Computed values

As measured, AgGaS2 (I-42d) has a volume of 21.30 Å³/atom (diffraction). At the DFT (PBEsol) level, AGS (AgGaS2) in P3m1 shows a mean atomic volume of 18.3 Å^3/atom.

At the r²SCAN+D3(BJ)-ATM level, TiZrSn2Bi2 in P4mm shows a mean atomic volume of 23.7 Å^3/atom.